DFT results

YPd9Sn2 in P4/mmm, #123 | r²SCAN | bulk modulus 156 GPa
MnIr3Al4 in Pmmm, #47 | r²SCAN | mean Bader charge (Mn) -0.50 e | mean Bader charge (Ir) -2.62 e | mean Bader charge (Al) 2.09 e
NaLi2PS4 in I-42m, #121 | r²SCAN | electrons per atom (filled shells, P 3p) 2.8 | electrons per atom (filled shells, S 3p) 4.9 | band centre from the valence band top (filled shells, S 3p) -1.95 eV
Ti4NbTe8 in C2/m, #12 | r2SCAN+rVV10 | states at the Fermi level 0.38 per eV per atom
Cs2Au2ThSe4 in C2/m, #12 | r2SCAN+rVV10 | mean Bader charge (Cs) 0.78 e | mean Bader charge (Au) -0.15 e | mean Bader charge (Th) 2.21 e | mean Bader charge (Se) -0.87 e
Fe4Al3 in I4/mmm, #139 | r²SCAN | formation energy -0.20 eV per atom
ordered Sr1.5Ca1.5Zn2 in Amm2, #38 | r²SCAN | plasma frequency 3.21 eV | rms Fermi velocity 3.76 ×10⁵ m/s | resistivity times mean free path 19.3 ×10⁻¹⁶ Ω m² | lowest plasma frequency 3.04 eV | highest plasma frequency 3.52 eV | resistivity times mean free path along best axis 16.8 ×10⁻¹⁶ Ω m²
PaNBr in R-3m, #166 | r2SCAN+rVV10 | electron mass (in the ab plane) 7.5 m_e | electron mass (along c) 18 m_e
Tl2ZrI2Br4 in C2/m, #12 | r2SCAN+rVV10 | formation energy -1.21 eV per atom
Rb2LiCoH6 in P-3m1, #164 | r²SCAN | shear modulus 12.4 GPa | Young's modulus 30.7 GPa | Poisson ratio 0.24 | density 2.90 g/cm³ | hydrostatic bulk modulus 19.5 GPa | universal anisotropy index 2.5
TaNi2Cu in Pmmn, #59 | r²SCAN | volume 12.3 Å³ per atom
V2GaSn2 in Cmce | r²SCAN | elastic constant (C11) 174 GPa | elastic constant (C12) 42.9 GPa | elastic constant (C13) 62.8 GPa | elastic constant (C22) 215 GPa | elastic constant (C23) 52.1 GPa | elastic constant (C33) 203 GPa
RbKOs2O8 in I-4m2, #119 | r²SCAN | electron mass (in the ab plane) 37 m_e | electron mass (along c) 6.2 m_e
Na2Tl3OsO6 in C2/m, #12 | r²SCAN | mean spins with what they induce (Os) 0.99 μB
Hf3Zr7Ga3Sb3 in P-62m, #189 | r²SCAN | interband ε2 (0.5 eV) 43 | interband ε2 (0.75 eV) 35 | interband ε2 (1 eV) 26 | interband ε2 (1.25 eV) 26 | interband ε2 (1.5 eV) 25 | interband ε2 (2 eV) 21
Mg3Pd2AuIn3 in P-62m | r²SCAN | elastic constant (C11) 151 GPa | elastic constant (C12) 64.1 GPa | elastic constant (C13) 67.6 GPa | elastic constant (C33) 93.2 GPa | elastic constant (C44) 45.5 GPa
Sr2CaAu6 in P6/mmm | r²SCAN | states at the Fermi level per eV per atom of its element (Sr 4d) 0.34 | states at the Fermi level per eV per atom of its element (Ca 3d) 0.24 | states at the Fermi level per eV per atom of its element (Au 5d) 0.050
KTl2TcI8 in P2/m, #10 | r2SCAN+rVV10 | magnetic moment 0.00 μB per atom
SrGe4O9 in P321, #150 | r²SCAN | mean Bader charge (Sr) 1.74 e | mean Bader charge (Ge) 2.51 e | mean Bader charge (O) -1.31 e
Mg3Co3Si8 in F-43m, #216 | r²SCAN | permittivity at 633 nm (ε1) 9.2 | permittivity at 633 nm (ε2) 22
KNa(OH)2 in I4/mcm, #140 | r²SCAN | hole mass (in the ab plane) 2.5 m_e | hole mass (along c) 34 m_e
CaMg6Ga6 in Immm, #71 | r²SCAN | electrons per atom (filled shells, Ga 4s) 1.4 | band centre from the Fermi level (filled shells, Ga 4s) -6.15 eV | electrons per atom (filled shells, Ga 4p) 2.8 | band centre from the Fermi level (filled shells, Ga 4p) -3.29 eV
ScAlF6 in Fm-3m, #225 | r²SCAN | shear modulus 57.2 GPa | Young's modulus 147 GPa | Poisson ratio 0.29 | density 2.78 g/cm³ | hydrostatic bulk modulus 115 GPa | universal anisotropy index 2.9
LaOBr in P4/nmm, #129 | HSE06 | calculated least direct gap 5.30 eV | calculated band gap with spin-orbit coupling 5.13 eV | calculated least direct gap with spin-orbit coupling 5.13 eV; vs experimental value: band gap = 5.35 eV (powder, diffuse reflectance), optical gap = 5.35 eV (powder, diffuse reflectance edge)